According to LDA, Na₉Li₆Mg [R3m, rhombohedral] (middle pair) has a density of states within about 0.4 eV of the Fermi level of 0.472 states/eV per atom.
At the HISS level, Hg_{Zn} (next to 8 Hf, 1 Pt and 5 Zn) in Hf₅PtZn₄ [P4/mmm, tetragonal] (1 in 16) shows a density of states within about 0.4 eV of the Fermi level of 0.396 states/eV per atom.
According to r²SCAN, D03 trimanganese silicide has a volume of 10.8 Å³ per atom. Experimentally, it has a volume of 11.67 Å³/atom (diffraction).
At the optB88-vdW level, the (100) surface plane of Ir₂Pt [I4/mmm, tetragonal] (6.8 Å film) shows a work function of 5.32 eV.
According to r²SCAN, Rb₃As₂ [C2/c, monoclinic] has a density of states within about 0.2 eV of the Fermi level of 1.116 states/eV per atom.
According to r2SCAN+SOC, the (110) surface plane of Ti₂Pt₂InBi [I-42d, tetragonal] (4.4 Å film) (remark: doubtful: it includes the strain energy of another functional's geometry) has a surface energy of 1.40 J/m².
At the DD-RSH-CAM level, As_{S} (site 1 of 5) in Sn₃Pt₂S₁₀ [C2/m, monoclinic] (1 in 30) shows a calculated widest gap near the Fermi level of 1.036 eV, a net spin moment of the cell of 1 μB and a largest spin moment on one atom of 0.322 μB.
According to r²SCAN, the (101) surface plane of scheelite calcium wolframate (14.2 Å film) (remark: doubtful: the cell isn't fully relaxed) has an ionization potential of 6.39 eV.
According to PET-MAD-S 1.6 (machine-learned potential), Ta₇Rh₆ [R-3m, rhombohedral] has a shear modulus (Hill average) of 112.0 GPa, a Young's modulus (Hill average) of 291.3 GPa, an elastic constant C11 of 428.2 GPa, an elastic constant C12 of 171.7 GPa, an elastic constant C13 of 144.2 GPa and an elastic constant C33 of 412.8 GPa.
At the MACE-MPA-0 (machine-learned potential) level, the (0001) surface plane of heazlewoodite-type nickel subselenide (4.7 Å film) shows a surface energy of 1.01 J/m².
According to HSE06, the (110) surface of CoNiCu3Al5 [P4mm] (8.2 Å film) has a calculated band gap of 0.00 eV.
At the r²SCAN level, Ru_{Ge} in Ti₅Ge₃ [P6₃/mcm, hexagonal] (1 in 12) shows a lattice constant a of 7.543 Å, a lattice constant c of 5.206 Å, a mean distance from the doped site to its 11 nearest neighbours of 2.717 Å and a change in volume per atom of 0.009 %.